Simulation summary

BaFe(PO4)(OH) [P212121, orthorhombic]
functional: r²SCAN+U
electron density of states mass: 12 m_e
effective density of conduction states at 300 K: 1.1e+21 per cm³
distance to the next conduction band of its spin: 0.00 eV
hole mass: 21 m_e
hole density of states mass: 18 m_e
effective density of valence states at 300 K: 1.9e+21 per cm³

szmikite (MnSO4·H2O)
functional: r²SCAN+U
electron density of states mass: 0.52 m_e
effective density of conduction states at 300 K: 9.3e+18 per cm³
distance to the next conduction band of its spin: 0.41 eV
hole mass: 3.9 m_e
hole density of states mass: 3.9 m_e
effective density of valence states at 300 K: 1.9e+20 per cm³

CsLi2Cl2F [Cmcm]
functional: r²SCAN+rVV10
electron density of states mass: 0.49 m_e
effective density of conduction states at 300 K: 8.5e+18 per cm³
distance to the next conduction band: 0.53 eV
hole mass: 4.4 m_e
hole density of states mass: 15 m_e
effective density of valence states at 300 K: 1.4e+21 per cm³

C13H15NO4Zn [P-1]
functional: r²SCAN+rVV10
electron density of states mass: 8.8 m_e
effective density of conduction states at 300 K: 6.6e+20 per cm³
distance to the next conduction band: 0.01 eV
hole mass: 5.6 m_e
hole density of states mass: 6.8 m_e
effective density of valence states at 300 K: 4.5e+20 per cm³

TlScGeBr6 [P312, trigonal]
functional: r²SCAN+rVV10
electron density of states mass: 13 m_e
effective density of conduction states at 300 K: 1.1e+21 per cm³
distance to the next conduction band: 0.00 eV
hole mass: 2.0 m_e
hole density of states mass: 1.9 m_e
effective density of valence states at 300 K: 6.7e+19 per cm³

LaCuSe2 [P21/c, monoclinic]
functional: DFT-r2SCAN
electron density of states mass: 0.53 m_e
effective density of conduction states at 300 K: 9.8e+18 per cm³
distance to the next conduction band: 0.71 eV
hole mass: 0.49 m_e
hole density of states mass: 0.67 m_e
effective density of valence states at 300 K: 1.4e+19 per cm³

Na3PrHo2Se6 [C2/m, monoclinic]
functional: r²SCAN+rVV10
electron density of states mass: 1.3 m_e
effective density of conduction states at 300 K: 3.7e+19 per cm³
distance to the next conduction band: 0.36 eV
hole mass: 0.87 m_e
hole density of states mass: 1.6 m_e
effective density of valence states at 300 K: 5e+19 per cm³

KPbPuCl6 [P42nm]
functional: r²SCAN+rVV10
electron density of states mass: 13 m_e
effective density of conduction states at 300 K: 1.2e+21 per cm³
distance to the next conduction band of its spin: 0.00 eV
distance to the conduction bottom of the other spin: 1.57 eV
hole density of states mass: 24 m_e
effective density of valence states at 300 K: 3e+21 per cm³

Cu2NiPS4 [I-4, tetragonal]
functional: DFT-r2SCAN
electron density of states mass: 6.2 m_e
effective density of conduction states at 300 K: 3.9e+20 per cm³
distance to the next conduction band of its spin: 0.64 eV
hole mass: 0.75 m_e
hole density of states mass: 0.73 m_e
effective density of valence states at 300 K: 1.6e+19 per cm³

KCm(NH2)4 [C2/c, monoclinic]
functional: DFT-r2SCAN
electron density of states mass: 0.46 m_e
effective density of conduction states at 300 K: 7.8e+18 per cm³
distance to the next conduction band of its spin: 1.14 eV
hole mass: 8.3 m_e
hole density of states mass: 10 m_e
effective density of valence states at 300 K: 8.3e+20 per cm³

AlCr5S8 [F-43m, cubic]
functional: DFT-r2SCAN
electron density of states mass: 0.37 m_e
effective density of conduction states at 300 K: 5.7e+18 per cm³
distance to the next conduction band of its spin: 0.31 eV
distance to the conduction bottom of the other spin: 0.14 eV
hole mass: 6.4 m_e
hole density of states mass: 16 m_e

Cd(OH)F [P212121, orthorhombic]
functional: DFT-r2SCAN
electron density of states mass: 0.39 m_e
effective density of conduction states at 300 K: 6.1e+18 per cm³
distance to the next conduction band: 3.86 eV
hole mass: 3.6 m_e
hole density of states mass: 10 m_e
effective density of valence states at 300 K: 8.2e+20 per cm³

Na4TlCl5 [Immm]
functional: r²SCAN+rVV10
electron density of states mass: 2.0 m_e
effective density of conduction states at 300 K: 6.9e+19 per cm³
distance to the next conduction band: 1.37 eV
hole mass: 0.70 m_e
hole density of states mass: 5.2 m_e
effective density of valence states at 300 K: 2.9e+20 per cm³

AgScSnS3 [Cmcm, orthorhombic]
functional: DFT-r2SCAN
electron density of states mass: 2.4 m_e
effective density of conduction states at 300 K: 9.4e+19 per cm³
distance to the next conduction band: 0.00 eV
hole mass: 0.74 m_e
hole density of states mass: 1.3 m_e
effective density of valence states at 300 K: 3.6e+19 per cm³

BaTaF7 [P21/c, monoclinic]
functional: DFT-r2SCAN
electron density of states mass: 17 m_e
effective density of conduction states at 300 K: 1.7e+21 per cm³
distance to the next conduction band: 0.00 eV
hole mass: 3.1 m_e
hole density of states mass: 9.6 m_e
effective density of valence states at 300 K: 7.5e+20 per cm³

Mg2HgZnS4 [I-42m, tetragonal]
functional: DFT-r2SCAN
electron density of states mass: 0.23 m_e
effective density of conduction states at 300 K: 2.8e+18 per cm³
distance to the next conduction band: 1.81 eV
hole mass: 1.1 m_e
hole density of states mass: 2.3 m_e
effective density of valence states at 300 K: 8.7e+19 per cm³

LiAcVN3 [Cmcm, orthorhombic]
functional: DFT-r2SCAN
electron density of states mass: 0.68 m_e
effective density of conduction states at 300 K: 1.4e+19 per cm³
distance to the next conduction band: 1.29 eV
hole mass: 0.66 m_e
hole density of states mass: 1.3 m_e
effective density of valence states at 300 K: 3.9e+19 per cm³

Ba3Lu2O6 [I4/mmm, tetragonal]
functional: DFT-r2SCAN
electron density of states mass: 2.1 m_e
effective density of conduction states at 300 K: 7.6e+19 per cm³
distance to the next conduction band: 2.05 eV
hole mass: 1.9 m_e
hole density of states mass: 6.8 m_e
effective density of valence states at 300 K: 4.4e+20 per cm³

Gd7CoI12 [P1, triclinic]
functional: r²SCAN+rVV10
electron density of states mass: 8.2 m_e
effective density of conduction states at 300 K: 5.9e+20 per cm³
distance to the next conduction band of its spin: 0.04 eV
distance to the conduction bottom of the other spin: 0.06 eV
hole mass: 3.8 m_e
hole density of states mass: 3.2 m_e

SrAg2SnSe3S [P1]
functional: r²SCAN+rVV10
electron density of states mass: 0.28 m_e
effective density of conduction states at 300 K: 3.7e+18 per cm³
distance to the next conduction band: 1.35 eV
hole mass: 0.37 m_e
hole density of states mass: 0.41 m_e
effective density of valence states at 300 K: 6.6e+18 per cm³

VI2Br [Amm2, orthorhombic]
functional: r²SCAN+U+rVV10
electron density of states mass: 8.4 m_e
effective density of conduction states at 300 K: 6.1e+20 per cm³
distance to the next conduction band of its spin: 0.00 eV
hole mass: 1.5 m_e
hole density of states mass: 2.3 m_e
effective density of valence states at 300 K: 8.8e+19 per cm³

stannite-type CuZn2InS4
functional: DFT-r2SCAN
electron density of states mass: 0.17 m_e
effective density of conduction states at 300 K: 1.8e+18 per cm³
distance to the next conduction band: 1.50 eV
hole mass: 1.1 m_e
hole density of states mass: 2.3 m_e
effective density of valence states at 300 K: 8.7e+19 per cm³

Ga2SiF6 [Pnnm, orthorhombic]
functional: DFT-r2SCAN
electron density of states mass: 1.5 m_e
effective density of conduction states at 300 K: 4.6e+19 per cm³
distance to the next conduction band: 0.00 eV
hole mass: 4.6 m_e
hole density of states mass: 8.0 m_e
effective density of valence states at 300 K: 5.7e+20 per cm³

Rb3CeV2O8 [P-3m1, trigonal]
functional: r²SCAN+U
electron density of states mass: 2.0 m_e
effective density of conduction states at 300 K: 6.9e+19 per cm³
distance to the next conduction band of its spin: 0.00 eV
distance to the conduction bottom of the other spin: 0.04 eV
hole density of states mass: 26 m_e
effective density of valence states at 300 K: 3.4e+21 per cm³

CsRb3Mg2Sn2 [Pm, monoclinic]
functional: DFT-r2SCAN
electron density of states mass: 0.29 m_e
effective density of conduction states at 300 K: 3.8e+18 per cm³
distance to the next conduction band: 0.13 eV
hole mass: 1.8 m_e
hole density of states mass: 2.8 m_e
effective density of valence states at 300 K: 1.2e+20 per cm³

Ba2In2O5 [C2/m]
functional: DFT-r2SCAN
electron density of states mass: 0.34 m_e
effective density of conduction states at 300 K: 4.9e+18 per cm³
distance to the next conduction band: 3.37 eV
hole mass: 2.9 m_e
hole density of states mass: 9.1 m_e
effective density of valence states at 300 K: 6.9e+20 per cm³

TiVI6 [P-31m, trigonal]
functional: r²SCAN+U+rVV10
electron density of states mass: 2.4 m_e
effective density of conduction states at 300 K: 9.3e+19 per cm³
distance to the next conduction band of its spin: 0.11 eV
hole mass: 2.0 m_e
hole density of states mass: 7.9 m_e
effective density of valence states at 300 K: 5.5e+20 per cm³

K2CrOF5 [Cmcm, orthorhombic]
functional: r²SCAN+U
electron density of states mass: 26 m_e
effective density of conduction states at 300 K: 3.4e+21 per cm³
distance to the next conduction band of its spin: 0.00 eV
hole density of states mass: 25 m_e
effective density of valence states at 300 K: 3.1e+21 per cm³
distance to the next valence band of its spin: 0.88 eV

AlRhF6 [R-3]
functional: DFT-r2SCAN
electron density of states mass: 13 m_e
effective density of conduction states at 300 K: 1.1e+21 per cm³
distance to the next conduction band: 0.12 eV
hole mass: 9.6 m_e
hole density of states mass: 17 m_e
effective density of valence states at 300 K: 1.8e+21 per cm³

β-Mg2Si
functional: DFT-r2SCAN
electron density of states mass: 0.61 m_e
effective density of conduction states at 300 K: 1.2e+19 per cm³
distance to the next conduction band: 0.28 eV
hole mass: 0.38 m_e
hole density of states mass: 1.9 m_e
effective density of valence states at 300 K: 6.5e+19 per cm³
measured: hole mass = 0.9 m_e (quoted in a review)

chondrodite (Mg5Si2O8F2)
functional: DFT-r2SCAN
electron density of states mass: 0.45 m_e
effective density of conduction states at 300 K: 7.5e+18 per cm³
distance to the next conduction band: 1.73 eV
hole mass: 4.5 m_e
hole density of states mass: 5.9 m_e
effective density of valence states at 300 K: 3.6e+20 per cm³

BaMgCoF6 [C2/c, monoclinic]
functional: r²SCAN+U
electron density of states mass: 28 m_e
effective density of conduction states at 300 K: 3.8e+21 per cm³
distance to the next conduction band of its spin: 0.00 eV
distance to the conduction bottom of the other spin: 0.73 eV
hole density of states mass: 19 m_e
effective density of valence states at 300 K: 2.1e+21 per cm³